Simulation summary

DFT-HSE06 run on tetragonal HfZrIr₂As₂ (P-4m2, No. 115) finished: a = 4.307 Å, unit cell dimension c = 6.090 Å, volumetric mass density = 11.82 g/cm3, avg. NN distance r_NN = 2.636 Å
DFT-r2SCAN run on ScTaO4 (I-4m2), -2.25% uniaxial strain along [001] finished: a = 3.955 Å, unit cell dimension c = 10.04 Å, volumetric mass density = 6.128 g/cm3, avg. NN distance r_NN = 1.990 Å, d_min(Sc–first shell) = 2.052 Å, maximum distance from Sc to its first-shell neighbors = 2.214 Å
r2SCAN+rVV10 run on 1T-SiTe2 (P-3m1), +2.4% biaxial strain in the (0001) plane finished: a = 3.876 Å, unit cell dimension c = 6.613 Å, volumetric mass density = 5.468 g/cm3, avg. NN distance r_NN = 2.743 Å, d_min(Si–first shell) = 2.743 Å, maximum distance from Si to its first-shell neighbors = 2.743 Å; vs experiment: unstrained SiTe2 (phase not stated): density 4.39 g/cm³
DFT-r2SCAN run on orthorhombic ordered Sn₀.₅Si₀.₅O₂ (Cmmm, No. 65) finished: a = 6.254 Å, unit-cell parameter b = 6.426 Å, unit cell dimension c = 2.950 Å, volumetric mass density = 5.903 g/cm3, avg. NN distance r_NN = 1.834 Å, d_min(O–first shell) = 1.753 Å
DFT-r2SCAN run on cubic TiFeCoGa (F-43m, No. 216) finished: a = 5.758 Å, volumetric mass density = 8.086 g/cm3, avg. NN distance r_NN = 2.493 Å
DFT-r2SCAN run on rhombohedral MoRu₄Co (R3, No. 146), -0.8% biaxial strain in the (0001) plane finished: a = 4.623 Å, unit cell dimension c = 12.81 Å, volumetric mass density = 11.75 g/cm3, avg. NN distance r_NN = 2.600 Å, d_min(Co–first shell) = 2.595 Å, maximum distance from Co to its first-shell neighbors = 2.670 Å
DFT-r2SCAN run on Nb8Ag (I4/mmm), -0.5% biaxial strain in the (001) plane finished: a = 9.721 Å, unit cell dimension c = 3.411 Å, volumetric mass density = 8.769 g/cm3, avg. NN distance r_NN = 2.829 Å, d_min(Ag–first shell) = 2.888 Å, maximum distance from Ag to its first-shell neighbors = 3.411 Å
HSE06+D3 run on Sr2TeBr2 (R-3m), +1.5% uniaxial strain along [0001] finished: a = 4.638 Å, unit cell dimension c = 30.66 Å, volumetric mass density = 4.034 g/cm3, avg. NN distance r_NN = 3.121 Å, d_min(Te–first shell) = 3.327 Å, maximum distance from Te to its first-shell neighbors = 3.327 Å
r2SCAN+rVV10 run on Zr2TiTe6 (C2/m) finished: a = 15.06 Å, unit-cell parameter b = 3.917 Å, unit cell dimension c = 9.537 Å, volumetric mass density = 6.175 g/cm3, avg. NN distance r_NN = 2.837 Å, angle between the a and c axes of the conventional cell = 107.8 degrees
DFT-r2SCAN run on Ruddlesden-Popper dibarium stannate finished: a = 4.162 Å, unit cell dimension c = 13.31 Å, volumetric mass density = 6.587 g/cm3, avg. NN distance r_NN = 2.236 Å, mean bond length at the Sn site for 6-fold coordination = 2.078 Å; vs experiment: a = 4.14, c = 13.295 Å (K2MgF4 type); Ba2SnO4 (I4/mmm): density 6.4 g/cm³ (nanostructure, experimental, nanocrystalline powder, hydrostatic in toluene)
DFT-PBEsol run on tetragonal GdFe₂Si₂ (I4/mmm, No. 139) finished: a = 3.928 Å, unit cell dimension c = 9.485 Å, volumetric mass density = 7.379 g/cm3, avg. NN distance r_NN = 2.408 Å
r2SCAN+D3(BJ) run on rhombohedral titanium(I) fluoride (R-3m, No. 166), -1% biaxial strain in the (0001) plane finished: a = 2.915 Å, unit cell dimension c = 20.74 Å, volumetric mass density = 4.364 g/cm3, avg. NN distance r_NN = 2.085 Å, d_min(F–first shell) = 2.085 Å, maximum distance from F to its first-shell neighbors = 2.085 Å
r2SCAN+D3(BJ) run on monoclinic GaSeI (C2/m, No. 12) finished: a = 15.07 Å, unit-cell parameter b = 3.918 Å, unit cell dimension c = 7.072 Å, volumetric mass density = 4.784 g/cm3, avg. NN distance r_NN = 2.477 Å, mean bond length at the Ga site for 4-fold coordination = 2.477 Å; vs experiment: GaSeI (phase not stated): density 4.23 g/cm³
DFT-r2SCAN run on tetragonal ordered Sc₀.₇₅In₀.₂₅N (P4/mmm, No. 123), +0.5% uniaxial strain along [001] finished: a = 3.209 Å, unit cell dimension c = 9.184 Å, volumetric mass density = 5.366 g/cm3, avg. NN distance r_NN = 2.251 Å, d_min(Sc–first shell) = 2.225 Å, maximum distance from Sc to its first-shell neighbors = 2.329 Å
DFT-r2SCAN run on cubic ScAgCuIn (F-43m, No. 216) finished: a = 6.566 Å, volumetric mass density = 7.771 g/cm3, avg. NN distance r_NN = 2.843 Å, d_min(Sc–first shell) = 2.843 Å, maximum distance from Sc to its first-shell neighbors = 2.843 Å
DFT-r2SCAN run on Cu2SiSe3 (Imm2) finished: a = 3.890 Å, unit-cell parameter b = 11.55 Å, unit cell dimension c = 5.534 Å, volumetric mass density = 5.239 g/cm3, avg. NN distance r_NN = 2.327 Å, mean bond length at the Si site for 4-fold coordination = 2.343 Å; vs experiment: Cu2SiSe3 (β, monoclinic, Cc): density 5.237 g/cm³ (X-ray density)
DFT-r2SCAN run on triclinic ordered Mo₀.₇₅W₀.₂₅O₃ (P1, No. 1), -1.5% biaxial strain in the (001) plane finished: a = 5.066 Å, unit-cell parameter b = 5.197 Å, unit cell dimension c = 7.866 Å, volumetric mass density = 5.322 g/cm3, avg. NN distance r_NN = 1.760 Å, lattice strain Δd/d_0 of the (001) planes = 0.980 %
DFT-r2SCAN run on tetragonal La₂Pd₂O₅ (P4₂/m, No. 84) finished: a = 6.710 Å, unit cell dimension c = 5.625 Å, volumetric mass density = 7.482 g/cm3, avg. NN distance r_NN = 2.145 Å, d_min(O–first shell) = 2.032 Å, maximum distance from O to its first-shell neighbors = 2.371 Å; vs experiment: a = 6.703, c = 5.63 Å (diffraction), density 7.555 g/cm³ (powder, X-ray)
DFT-r2SCAN run on hexagonal cadmium monosulfide finished: a = 4.164 Å, unit cell dimension c = 6.766 Å, volumetric mass density = 4.723 g/cm3, avg. NN distance r_NN = 2.544 Å, mean bond length at the S site for 4-fold coordination = 2.546 Å; vs experiment: a = 5.83 Å, density 4.82 g/cm³ (hexagonal, 298 K)
DFT-r2SCAN run on orthorhombic GaAl₃N₂As₂ (Cmm2, No. 35) finished: a = 7.050 Å, unit-cell parameter b = 7.174 Å, unit cell dimension c = 5.014 Å, volumetric mass density = 4.303 g/cm3, avg. NN distance r_NN = 2.090 Å, mean bond length at the N site for 4-fold coordination = 2.017 Å
DFT-r2SCAN run on V5Si (Cmmm), at 3 GPa finished: a = 4.056 Å, unit-cell parameter b = 12.22 Å, unit cell dimension c = 3.105 Å, volumetric mass density = 6.101 g/cm3, avg. NN distance r_NN = 2.524 Å, d_min(V–first shell) = 2.492 Å
DFT-r2SCAN run on trigonal AlWCN (P3m1, No. 156) finished: a = 3.111 Å, unit cell dimension c = 5.640 Å, volumetric mass density = 8.319 g/cm3, avg. NN distance r_NN = 1.956 Å
DFT-r2SCAN run on HfTi2V6Mn3 (Immm), -2.4% biaxial strain in the (001) plane finished: a = 4.106 Å, unit-cell parameter b = 8.501 Å, unit cell dimension c = 9.086 Å, volumetric mass density = 7.799 g/cm3, avg. NN distance r_NN = 2.482 Å, d_min(Ti–first shell) = 2.528 Å
DFT-r2SCAN run on orthorhombic IrAl₅ (Pmmm, No. 47) finished: a = 2.862 Å, unit-cell parameter b = 3.792 Å, unit cell dimension c = 8.239 Å, volumetric mass density = 6.076 g/cm3, avg. NN distance r_NN = 2.663 Å, d_min(Ir–first shell) = 2.690 Å
DFT-PBEsol run on rhombohedral ordered Ta₀.₅Nb₀.₅C (R3m, No. 160) finished: a = 3.097 Å, unit cell dimension c = 16.16 Å, volumetric mass density = 11.06 g/cm3, avg. NN distance r_NN = 2.201 Å
DFT-r2SCAN run on orthorhombic ZrNb (Imma, No. 74) finished: a = 4.842 Å, unit-cell parameter b = 4.865 Å, unit cell dimension c = 6.850 Å, volumetric mass density = 7.579 g/cm3, avg. NN distance r_NN = 2.964 Å, mean bond length at the Zr site for 8-fold coordination = 2.970 Å
DFT-r2SCAN run on orthorhombic Ni₅Al₃ (Cmmm, No. 65), +1% biaxial strain in the (100) plane finished: a = 6.496 Å, unit-cell parameter b = 7.465 Å, unit cell dimension c = 3.763 Å, volumetric mass density = 6.815 g/cm3, avg. NN distance r_NN = 2.429 Å, d_min(Ni–first shell) = 2.375 Å; vs experiment: unstrained Ni5Al3 (Cmmm): density 6.7 g/cm³
DFT-r2SCAN run on Ta2W2Ru (I4/mmm) finished: a = 3.184 Å, unit cell dimension c = 16.00 Å, volumetric mass density = 17.02 g/cm3, avg. NN distance r_NN = 2.742 Å
DFT-HSE06 run on tetragonal ordered Mg₀.₅Zn₀.₅Te (I-42d, No. 122) finished: a = 6.324 Å, unit cell dimension c = 12.54 Å, volumetric mass density = 4.567 g/cm3, avg. NN distance r_NN = 2.702 Å, d_min(Zn–first shell) = 2.671 Å, maximum distance from Zn to its first-shell neighbors = 2.671 Å
DFT-r2SCAN run on trigonal TaCo₂P₂ (P-3m1, No. 164) finished: a = 3.586 Å, unit cell dimension c = 5.818 Å, volumetric mass density = 9.246 g/cm3, avg. NN distance r_NN = 2.230 Å
r2SCAN+D3(BJ) run on monoclinic lithium fluorosulfate (C2/m, No. 12) finished: a = 8.444 Å, unit-cell parameter b = 7.474 Å, unit cell dimension c = 4.683 Å, volumetric mass density = 2.384 g/cm3, avg. NN distance r_NN = 1.538 Å, angle between the a and c axes of the conventional cell = 92.30 degrees; vs experiment: a = 8.54, b = 7.62, c = 4.98 Å (crystal structure determination, on the paper's own axes)
DFT-HSE06 run on ZnTeO4 (P2/c), at 4 GPa finished: a = 4.670 Å, unit-cell parameter b = 5.613 Å, unit cell dimension c = 5.003 Å, volumetric mass density = 6.524 g/cm3, avg. NN distance r_NN = 1.900 Å, d_min(Zn–first shell) = 1.997 Å